Calculated properties

crystal  symmetry  system  theory  remark  result  observed
Al5InN2P4  Pm  -  MACE-MPA-0 (machine-learned potential)  -  bulk modulus 98 GPa  -
Bi<sub>2</sub>Te<sub>3</sub> (bismuth telluride)  -  neutral tellurium monovacancy (VTe) (3-fold site) in a sheet, cell size N<sub>atoms</sub> = 35  PBE  -  ionization potential 4.9 eV  -
Cd<sub>2</sub>Hg<sub>2</sub>SeTe<sub>3</sub>  Cm, #8  -  PET-OMat-S+D3(BJ) (machine-learned potential)  -  V/N 33 A^3/atom  -
(110) RuNi surface  P4/mmm, #123  9.1 Å slab  r2SCAN  -  E<sub>surf</sub> 2.8 J/m2  -
InGaAsSb  Pm, #6  sulfur incorporated on the antimony sublattice (SSb) (next to 3 Ga and 1 In), doped with 25% sulfur  PBEsol  -  calculated energy gap between occupied and unoccupied states 0.000 eV  -
InAs (indium arsenide)  -  (110)-oriented film, around 9 Å in thickness  PBEsol  -  ionization potential 4.9 eV  -
Fe<sub>2</sub>Ni<sub>2</sub>Tl<sub>2</sub>Te<sub>3</sub>S  C2, #5  -  LDA  not the ground state; doubtful: it includes the strain energy of another functional's geometry  E<sub>f</sub> -0.1 eV per atom  -
(100) MgZn<sub>2</sub>O<sub>3</sub> surface  C2, #5  14.5 Å slab  PBEsol  -  conduction band minimum below the vacuum level 4.0 eV  -
orthorhombic germanium monosulfide  Pnma, #62  two-dimensional (2D) nanosheet, 1 ML  rVV10  -  cleaving energy 0.5 J/m2  -
BiPTa<sub>2</sub>O<sub>4</sub>S<sub>4</sub>  Cm, #8  two-dimensional (2D) nanosheet, 2 layers thick  PBE  doubtful  ionization potential 5.9 eV  -
NiHgAl<sub>4</sub>  R-3m, #166  -  LDA  doubtful: it includes the strain energy of another functional's geometry  E<sub>f</sub> -0.3 eV per atom  -
LiRuGa<sub>2</sub>  Fm-3m, #225  zinc incorporated on the lithium sublattice (ZnLi), 1/8 substitution  SevenNet-0 (machine-learned potential)  -  substitution energy 0.9 eV  -
LaIrSi3  I4mm  -  r2SCAN  -  DOS near E<sub>F</sub> (about ±0.4 eV) 0.296 states/eV per atom  -
bismoclite (bismuth chloride oxide)  -  two-dimensional (2D) nanosheet, 1 ML  HSE06@PBE  -  calculated minimum vertical band gap 4.713 eV  bulk BiOCl (P4/nmm): smallest direct gap 3.5 eV (298 K, optical absorption)
(110) VNiSi surface  F-43m, #216  7.8 Å slab  PBE  -  conduction band minimum below the vacuum level 4.8 eV  -
K<sub>4</sub>HgAs<sub>2</sub>  R-3m, #166  -  PBEsol  -  a-axis length 5.713 Å; length of lattice vector c 27.71 Å; theoretical density 3.223 g/cc; average nearest-neighbour interatomic distance 2.980 Å; avg. NN distance (As) 2.487 Å  a = 5.763, c = 27.696 Å (diffraction)
(11-20) hexagonal indium nitride surface  -  3.5 Å slab  PBEsol  -  conduction band minimum below the vacuum level 4.4 eV  InN (P63mc): electron affinity 5.8 eV (approximate value)
Ga<sub>5</sub>InN<sub>6</sub>  P3m1, #156  neutral nitrogen monovacancy (VN) (site 2 of 6), 48-atom cell, chemical potentials of the pure elements  PET-OMat-S (machine-learned potential)  -  E<sub>form</sub> 0.6 eV  -
TaTe<sub>2</sub> (tantalum ditelluride)  P6<sub>3</sub>/mmc, #194  two-dimensional (2D) nanosheet, 1 ML  LDA (VWN)  -  DOS near E<sub>F</sub> (about ±0.2 eV) 1.033 states/eV per atom  -
ZrN (zirconium nitride)  P6<sub>3</sub>/mmc, #194  (10-10)-oriented surface, 11.0 Å slab  PET-OMAD-S (machine-learned potential)  -  E<sub>surf</sub> 1.7 J/m2  -
(11-20) TiNiSi<sub>4</sub> surface  R-3m, #166  3.6 Å slab  vdW-DF-cx  -  work function 4.1 eV  -
La<sub>2</sub>Si<sub>3</sub>O<sub>9</sub>  P6<sub>3</sub>/m, #176  aluminum incorporated on the silicon sublattice (AlSi), 1/6 substitution  LDA  doubtful  total spin moment per cell 0.482 μ_B; highest spin moment of any atom 0.079 μ_B  -
rutile-type silica  -  -  r2SCAN+D3(BJ)-ATM  -  V/N 8 A^3/atom  volume 7.76 Å³/atom (diffraction)
NbW2MoSe8  P-6m2  neutral Nb-on-W antisite, 36-atom cell  optB88-vdW  -  DOS near E<sub>F</sub> (about ±0.4 eV) 0.342 states/eV per atom  -
(100) Co<sub>5</sub>Ge<sub>2</sub>Si<sub>3</sub> surface  C2/m, #12  12.0 Å slab  PET-OMat-S (machine-learned potential)  -  E<sub>surf</sub> 0.3 J/m2  -
K<sub>2</sub>MnTe<sub>2</sub>  Ibam, #72  -  PBE  -  total magnetic moment per atom 1.0 Bohr magnetons per atom  -
SO<sub>6</sub>I<sub>2</sub>  C2/c, #15  -  PBE+D3(BJ)  -  V/N 16 A^3/atom  -
(100) R-niobium(V) oxide surface  C2/m, #12  13.0 Å slab  PBE  -  average nearest-neighbour interatomic distance 1.866 Å; slab thickness d between the centres of the outermost atoms 11.08 Å; shortest nearest-neighbor distance 1.783 Å  -
In<sub>2</sub>NAs  P3m1, #156  cadmium incorporated on the indium sublattice (CdIn) (site 3 of 6), doped with 16.7% cadmium  PBEsol  -  a-axis length 3.834 Å; length of lattice vector c 19.94 Å; doped-site bond distance d<sub>avg</sub>, averaged over the 4 nearest neighbours 2.277 Å; volumetric strain based on volume per atom -0.377 %  -
MoWSSe<sub>3</sub>  P3m1, #156  neutral selenium monovacancy (VSe) (site 3 of 3), 24-atom cell, chemical potentials of the pure elements  SevenNet-l3i5+D3(BJ) (machine-learned potential)  -  E<sub>form</sub> 2.6 eV  -
TaWC2  C2/m  (010) surface, 4.7 Å film  PBE  -  work function 4.6 eV  -
InSe (indium monoselenide)  R3m, #160  two-dimensional (2D) nanosheet, 2 layers thick  PBE+D3(BJ)  -  conduction-band effective mass 0.15 m0  -